DFT results

| Crystal | Space group | System | measured | Method | Remark | Result |
|---|---|---|---|---|---|---|
| CdZn intermetallic | P6̄m2 | (112̄0) facet, film thickness 7.3 Å | - | PBE | - | surface energy 0.43 J/m2 |
| Ti₂CN | R3̄m | P-for-N substitution, doped with 14.3% phosphorus | - | LDA | - | density of states within about 0.4 eV of the Fermi level 0.334 states/eV per atom |
| TiPd₄Te₆Se₄ | P3m1 | I-for-Te substitution (site 1 of 6), doped with 16.7% iodine | - | PBE+D3(BJ) | - | lattice constant a 3.853 Å; lattice constant c 26.65 Å; mean distance from the doped site to its 3 nearest neighbours 2.838 Å; change in volume per atom 1.660 % |
| HfZrV₄H₈ (hafnium zirconium vanadium hydride) | I4̄ | - | - | BLYP | - | formation energy -0.33 eV/atom |
| Ag₃Cu₃Sn₂ intermetallic | Pm | - | - | r²SCAN | - | density of states within about 0.4 eV of the Fermi level 0.251 states/eV per atom |
| Mn | Fm-3m | (001) surface, 13.8 Å film | - | LDA | doubtful | density of states within about 0.2 eV of the Fermi level 1.628 states/eV per atom |
| BeZn2S3 | P3m1 | (11-20) surface, 7.3 Å film | - | LAK | - | ionization energy 6.60 eV |
| A-type lanthana | - | - | a = 3.937, c = 6.13 Å (hexagonal) | r²SCAN | - | lattice constant a 3.931 Å; lattice constant c 6.119 Å |
| GeSiN₂O (100) | P2₁ | film thickness 9.6 Å | - | MACE-MPA-0 (machine-learned potential) | - | surface energy 1.59 J/m2 |
| tetragonal strontium hafnate (100) | I4/mcm | film thickness 8.6 Å | - | PBEsol | - | ionization energy 6.00 eV |
| ZrSeTe | P3m1 | 2D sheet, 1-layer-thick film | - | SevenNet-0 (machine-learned potential) | doubtful: it includes the strain energy of another functional's geometry | formation energy -1.11 eV/atom |
| rutile TiO2 | P42/mnm | (110) surface, 6.4 Å film | TiO2 (rutile, P42/mnm): mean surface energy 2.2 J/m² (surface enthalpy) | PBEsol | doubtful: it includes the strain energy of another functional's geometry | surface energy 0.52 J/m2 |
| GaAlP2 | P3m1 | neutral P-on-Ga antisite, 36-atom cell | - | PBEsol | - | mean outward shift of the defect site's first shell of neighbours 0.026 Å; largest shift of a host atom 0.032 Å |
| half-Heusler ScNiSb | - | neutral Sc interstitial, 24-site supercell | - | mBJ | doubtful: the moment doesn't fit the electron count, so bands are partly filled on this k-mesh | net spin moment of the cell 1.187 μB; largest spin moment on one atom 0.328 μB |
| ZrTaMo intermetallic | Cmmm | (010) facet, film thickness 20.8 Å | - | RPBE | - | computed band gap 0.00 eV |
| NbSnS₂ (niobium tin sulfide) | P6₃/mmc | N-for-S substitution, 1 out of 16 | - | r²SCAN | - | substitution energy 1.41 eV |
| LiAsSe₂ (110) | C2/m | film thickness 16.2 Å | - | PBE+D3 | doubtful: it includes the strain energy of another functional's geometry | surface energy 0.27 J/m2 |
| antimony oxysulfide | C2/m | 2D sheet, 1-layer-thick film | - | r²SCAN+D3(BJ) | - | cleavage energy 0.41 J/m2 |
| rock-salt ZrC | Fm-3m | W substituting for Zr, 1 in 16 | - | r²SCAN | - | density of states within about 0.4 eV of the Fermi level 0.178 states/eV per atom |
| barium tetrafluorostannate | P4/nmm | - | - | PET-OMat-S+D3(BJ) (machine-learned potential) | - | volume 17.5 Å³/atom |
| epsilon-InSe | P-6m2 | I substituting for Se (site 2 of 2), 1 in 16 | - | PBE+D3(BJ) | - | lattice constant a 4.054 Å; lattice constant c 16.60 Å; mean distance from the doped site to its 3 nearest neighbours 3.019 Å; change in volume per atom 1.784 % |
| InAlO₃ (indium aluminum oxide) | P6₃/mmc | neutral In interstitial, 30-site supercell | - | PBE | - | net spin moment of the cell 0.946 μB; largest spin moment on one atom 0.534 μB |
| Ti₆CSi₂ | P6̄2m | - | - | LAK | - | density of states within about 0.4 eV of the Fermi level 0.437 states/eV per atom |
| hexagonal Na3Bi | P63/mmc | - | formation enthalpy -180 kJ/mol, or -0.46 eV/atom (powder, experimental enthalpy quoted from thermochemical tables) | MS2 | doubtful: it includes the strain energy of another functional's geometry | formation energy -0.37 eV/atom |